[r²SCAN shifted to the HSE06 gap] orthorhombic LiMnS2 (space group Pnnm): n (E ∥ a, λ = 589 nm) = 3.87, refractive index n along [010] at λ = 589 nm = 3.95, n (E ∥ c, λ = 589 nm) = 4.17
[DFT-HSE06] monoclinic TlAg2NiF8 (space group P2/m): size of the largest magnetic moment inside any nickel atomic sphere = 1.74 μ_B, size of the largest magnetic moment inside any silver atomic sphere = 0.34 μ_B
[r²SCAN with spin–orbit coupling] orthorhombic InBF4 (space group Pmn2_1): r2SCAN+SOC band gap = 4.62 eV
[DFT-r2SCAN] monoclinic Ce3Am2O10 (space group C2/m): Am 5f orbital occupancy per atom = 5.9, VBM-referenced center of mass of the occupied Am 5f partial DOS = -1.16 eV, O 2p orbital occupancy per atom = 4.6, VBM-referenced center of mass of the occupied O 2p partial DOS = -2.61 eV
[DFT-r2SCAN] tetragonal SrAl4 (space group I4/mmm): absorption cross section per particle volume (C_abs/V) for a small sphere immersed in water, 400 to 700 nm = 8.6 μm²/μm³, absorption cross section per particle volume (C_abs/V) for a small sphere immersed in water, 700 to 1350 nm = 4.6 μm²/μm³
[r²SCAN+rVV10] OsC4O4Cl2 (space group P42/mnm): V/N = 17.1 Å^3/atom; vs expt.: volume = 17.81 Å³/atom (diffraction)
[DFT-r2SCAN] tetragonal Ti2Nb2Ni2C (space group I-4m2): average Bader charge of Ti = 1.32 e, average Bader charge of Nb = 0.95 e, average Bader charge of Ni = -1.27 e, average Bader charge of C = -2.01 e
[DFT-r2SCAN] rhombohedral Na4Sc3AsS8 (space group R-3m): energy spacing of the two uppermost valence bands = 0.61 eV
[r²SCAN+rVV10] rhombohedral K2CdGeBr6 (space group R3): V/N = 31.3 Å^3/atom
[r²SCAN+rVV10] orthorhombic Ba2In5As5 (space group Pnma): K_0 = 47 GPa
[DFT-r2SCAN] tetragonal SrCa4Mg (space group P4/mmm): elastic tensor component C11 = 30.1 GPa, elastic tensor component C12 = 10.9 GPa, elastic tensor component C13 = 15.7 GPa, elastic tensor component C33 = 22.0 GPa, elastic tensor component C44 = 16.6 GPa, elastic tensor component C66 = 13.1 GPa
[r²SCAN shifted to the HSE06 gap] AgPaV2O8 (space group P-3m1): absorption threshold for vertical transitions at α = 1 μm⁻¹ = 4.08 eV, theoretical energy difference ΔE (absorption onset minus band gap) = 0.04 eV, absorption threshold for vertical transitions at α = 10 μm⁻¹ = 4.26 eV, direct absorption coefficient at 589 nm = 0.00 per μm, limiting efficiency of a 0.5-micrometre-thick solar cell based on the direct absorption spectrum = 0.0 %